Computed values

CuPdTi4 [I422]
functional: PET-OMat-S (machine-learned potential)
remark: without LO-TO splitting
highest-frequency Γ mode without LO–TO splitting: 311 1/cm

Li3MgRu4Zn4 [Cm]
functional: PET-OMat-S (machine-learned potential)
remark: without LO-TO splitting
highest-frequency Γ mode without LO–TO splitting: 506 1/cm

Pb2Pd2Y [I4/mmm]
functional: GGA-PBEsol
remark: without LO-TO splitting
highest-frequency Γ mode without LO–TO splitting: 177 1/cm

β-InSe [P63/mmc], at 1 GPa
functional: HSE06+D3
remark: without LO-TO splitting
highest-frequency Γ mode without LO–TO splitting: 235 1/cm
experiment: InSe (P63/mmc) at ambient pressure: highest zone-centre phonon 226.7 cm⁻¹ (single crystal, Raman)

Fe2Ta [Fd-3m]
functional: HSE
remark: without LO-TO splitting
highest-frequency Γ mode without LO–TO splitting: 385 1/cm

Al4Mo3 [I4/mmm]
functional: SevenNet-l3i5 (machine-learned potential)
remark: without LO-TO splitting
highest-frequency Γ mode without LO–TO splitting: 331 1/cm

Zr5Bi4 [P63/mcm]
functional: PET-MAD-S 1.6 (machine-learned potential)
remark: without LO-TO splitting
highest-frequency Γ mode without LO–TO splitting: 214 1/cm

AuNb6Mo [Amm2]
functional: PET-MAD-S 1.6 (machine-learned potential)
remark: without LO-TO splitting
highest-frequency Γ mode without LO–TO splitting: 232 1/cm

CO2 (carbon dioxide) [P42/mnm], at 1.5 gigapascals
functional: PBEsol+D3
remark: without LO-TO splitting
highest-frequency Γ mode without LO–TO splitting: 2365 1/cm
experiment: CO2 (alpha-CO2 (cubic), Pa-3): highest zone-centre phonon 2344 cm⁻¹ (film, 65 K, infrared transmission spectroscopy)

ordered HfCuSn0.5Si0.5As [P-4m2]
functional: HSE
remark: without LO-TO splitting
highest-frequency Γ mode without LO–TO splitting: 329 1/cm

NiCo2Mn [P4/mmm]
functional: LDA
remark: not the ground state; doubtful; without LO-TO splitting
highest-frequency Γ mode without LO–TO splitting: 300 1/cm

C10H2Cl2O2S2 [P21/c], at 2 gigapascals
functional: PET-OMat-S+D3(BJ) (machine-learned potential)
remark: without LO-TO splitting
highest-frequency Γ mode without LO–TO splitting: 3209 1/cm

Sc2Ca3O6 [I4/mmm]
functional: rigid-ion Morse (force field)
remark: without LO-TO splitting
highest-frequency Γ mode without LO–TO splitting: 844 1/cm

ScTlNa2Cl6 [P4/mmm]
functional: PET-OMAD-S (machine-learned potential)
remark: without LO-TO splitting
highest-frequency Γ mode without LO–TO splitting: 359 1/cm

C23H11F5O2S2 [P-1], at 1 GPa
functional: PET-OMat-S+D3(BJ) (machine-learned potential)
remark: without LO-TO splitting
highest-frequency Γ mode without LO–TO splitting: 3226 1/cm

NiVSi3 [Cmmm]
functional: GGA-PBEsol
remark: without LO-TO splitting
highest-frequency Γ mode without LO–TO splitting: 550 1/cm